{"compound": "trigonal SrZn2N2", "space_group": "P-3m1", "method": "r2SCAN", "average volume per atom [Å³/atom]": 13.4}
{"compound": "Zr5S2", "space_group": "C2/c", "system": "(20-1) surface", "method": "the study of adsorption in HSE06+D4 (starting from r²SCAN's structures)", "energy change on hydrogen adsorption using the HSE06 hybrid functional with Grimme's D4 dispersion [eV]": -1.27}
{"compound": "Nb5Pd", "space_group": "Cmmm", "system": "(010) surface", "method": "the study of adsorption in HSE06+D4 (starting from r²SCAN's structures)", "energy change on hydrogen adsorption using the HSE06 hybrid functional with Grimme's D4 dispersion [eV]": -1.19}
{"compound": "cubic Ti3TlN", "space_group": "Pm-3m", "system": "(100)-oriented surface", "method": "r2SCAN", "remark": "on the Ti2N side of (100), next to Ti", "adsorption energy ΔE_ads of H2O dissociated into neighboring fragments, calculated with r2SCAN [eV]": -2.40}
{"compound": "RbMn4S8", "space_group": "R-3m", "method": "r2SCAN", "ΔE_f [eV per atom]": -0.93}
{"compound": "rhombohedral P4O9 (tetraphosphorus nonaoxide)", "space_group": "R-3c", "method": "DD-r²SCANH", "theoretical bandgap energy [eV]": 9.04}
{"compound": "triclinic CsLi7(P2O7)2", "space_group": "P-1", "observed": "volume = 12.04 Å³/atom (293 K, diffraction)", "method": "r2SCAN", "average volume per atom [Å³/atom]": 12.0}
{"compound": "tetragonal SrIr2Ge2", "space_group": "I4/mmm", "system": "face: (0 0 1)", "method": "r2SCAN", "(001) surface energy (lowest-energy termination) [J m-2]": 0.75, "work function Φ of the (001) surface (lowest-energy termination) [eV]": 2.47}
{"compound": "cubic Fe3Ni2N", "space_group": "P4_132", "method": "r2SCAN", "modulus of rigidity (G) [GPa]": 86, "Young's modulus (Y) [GPa]": 228}
{"compound": "tetragonal barium titanium oxide", "method": "DD-r²SCANH with spin-orbit coupling", "energy by which the lowest direct gap exceeds the band gap with the DD-r2SCANH functional [eV]": 0.47}
{"compound": "fluorite cadmium(II) fluoride", "method": "r²SCAN+rVV10", "magnetic moment [μ_B/atom]": 0.00}
{"compound": "Zr2VAl3", "space_group": "R-3m", "method": "r²SCAN-L", "ρ [g/cm^3]": 4.81, "DOS at E_F [per eV per atom]": 0.26}